- CsKTeCl6 (F-43m), +2% uniaxial strain along [110]: PET-MAD-S 1.6 (machine-learned potential) V/N 31.2 Å³ per atom
- Ag$_2$NiPd (Pmmm), ISPIN = 1: DFT-PBEsol (remark: doubtful: it includes the strain energy of another functional's geometry) ΔE relative to the ferromagnetic (FM) start -2.87 meV per Ni atom
- WTa$_3$Hf$_2$C$_6$ (C2), under uniaxial strain of +1% in the [100] direction: DFT-PBE V/N 11.5 Å³ per atom
- MnNaRb$_2$F$_6$ (I4/mmm): DFT-r2SCAN largest local magnetic moment (spin contribution) 3.730 Bohr magnetons
- SrSnZr2O6 (Pmm2): HSE06@PBE calculated E$_g$^dir 4.252 eV
- B$_4$NP$_2$As (Amm2), at p = 8 GPa: DFT-PBE V/N 10.4 Å³ per atom
- ordered Mg$_{0.25}$Cd$_{0.75}$O (P3m1), under uniaxial strain of -0.5% in the [0001] direction: AM05 V/N 15.3 Å³ per atom
- HfRbCsF$_6$ (P3m1): optB88-vdW electron effective mass 0.59 m_e
- MnGa$_2$Se$_4$ (manganese gallium selenide) (I-42m), -2.4% (001) biaxial strain: DFT (LDA) magnetic moment per atom 0.00 μ_B/atom
- ordered AlAs$_{0.5}$Sb$_{0.5}$ (C222): DFT-PBE hole effective mass (harmonic mean over directions) 0.196 m_e
- ScBiN$_2$ (C2/m): DFT-PBEsol hole effective mass (harmonic mean over directions) 0.389 m_e
- K$_2$H$_2$OS (Pm): DFT-PBEsol (remark: doubtful) hole effective mass (harmonic mean over directions) 2.529 m_e
- AlGa$_2$P$_2$As (P3m1), at p = 2 GPa: GW (G₀W₀@PBE) calculated E$_g$^dir 2.381 eV
- HfSiO$_4$ (hafnium silicate) (F-43m): DFT-PBE calculated E$_g$^dir 4.810 eV
- Nb7Co6 (R-3m), -1% biaxial strain in the (0001) plane: DFT-PBE near-Fermi-level density of states (DOS, window half-width ≈ 0.4 eV) 1.063 states/eV per atom
- ordered InAs$_{0.4}$Sb$_{0.6}$ (R3m): PET-OMat-S (machine-learned potential) elastic constant C$_{44}$ 15.85 GPa, VRH Poisson's ratio 0.299, theoretical Vickers hardness (H$_v$, empirical model) 2.798 GPa, speed of sound (longitudinal, polycrystalline) 3.470 km s⁻¹, transverse elastic wave velocity in the polycrystal 1.859 km s⁻¹, Debye temperature (elastic) 191.3 K
- ordered Si$_{0.5}$Ge$_{0.375}$Sn$_{0.125}$ (Pm), -2% (001) biaxial strain: DFT-PBEsol V/N 21.9 Å³ per atom
- EuSi$_2$ (europium disilicide) (P4$_1$32): rSCAN magnetic moment per atom 2.33 μ_B/atom
- cubic cesium lead bromide, +3% (111) biaxial strain: DFT-PBEsol V/N 41.1 Å³ per atom [experiment: unstrained CsPbBr3 (Pm-3m): volume 40.45 Å³/atom (diffraction)]
- Ge2SSe (Pmn21), +1.2% biaxial strain in the (010) plane: rev-vdW-DF2 a-axis length 3.833 Å, lattice parameter b 10.76 Å, c 4.407 Å, crystallographic density D$_x$ 4.685 g/cm3, mean nearest-neighbor separation 2.517 Å, minimum distance from Se to its nearest neighbors 2.592 Å
- NbBiNa$_2$O$_6$ (R3): MACE-MPA-0 (machine-learned potential) V/N 13.1 Å³ per atom
- CdNiO$_4$ (Amm2): rev-vdW-DF2 near-Fermi-level density of states (DOS, window half-width ≈ 0.2 eV) 0.509 states/eV per atom, spin polarization near the Fermi level -15.01 %, largest local magnetic moment (spin contribution) 0.164 Bohr magnetons
- B20 CoGe (P213), at 2 GPa: r2SCAN+rVV10 V/N 11.8 Å³ per atom
- Ga$_2$InPAs$_2$ (P3m1), +3% [11-20] uniaxial strain, lateral dimensions fixed: DFT-HSE06 (remark: doubtful: the step to a band edge, which was taken from another method's bands, may not hold here) calculated E$_g$^dir 0.286 eV
- low quartz (silica), +1% (0001) biaxial strain: DFT-PBE a-axis length 5.080 Å, c 5.506 Å, crystallographic density D$_x$ 2.433 g/cm3, mean nearest-neighbor separation 1.626 Å, minimum distance from O to its nearest neighbors 1.626 Å, longest O–X distance (X = first-shell neighbor) 1.628 Å [experiment: SiO2 (low quartz, P3121): a = 4.914, c = 5.406 Å (298 K, synthetic, containing Li and Al in solid solution); unstrained SiO2 (β-quartz (low-temperature, trigonal), P3121): density 2.651 g/cm³ (single crystal, 293 K)]
- ZnCd$_5$SSe$_5$ (Pm): SevenNet-l3i5 (machine-learned potential) formation enthalpy -0.63 eV/atom
- AlGaNP (Pmm2): DFT-PBE longest N–X distance (X = first-shell neighbor) 2.094 Å
- ScVTe4 (P-6m2): vdW-DF-cx near-Fermi-level density of states (DOS, window half-width ≈ 0.2 eV) 0.589 states/eV per atom, spin polarization near the Fermi level -2.53 %, largest local magnetic moment (spin contribution) 0.910 Bohr magnetons
- HfGeSi$_2$O$_8$ (I-4m2): PBE0 calculated E$_g$^dir 4.004 eV
- Ga$_2$NAs (Cm), +1% (001) biaxial strain: DFT-PBEsol near-Fermi-level density of states (DOS, window half-width ≈ 0.4 eV) 0.081 states/eV per atom, elastic strain energy 1.640 meV per atom, direction-averaged in-plane stress σ$_{ip}$ (positive for tension) 1.606 GPa
- GaSe (gallium selenide), sheet, isotropic in-plane strain of -0.8%: DFT-PBE E$_{vac}$ − E$_{CBM}$ 3.86 eV
- MgPbS2 (P-4m2): DFT-PBEsol calculated E$_g$^dir 1.781 eV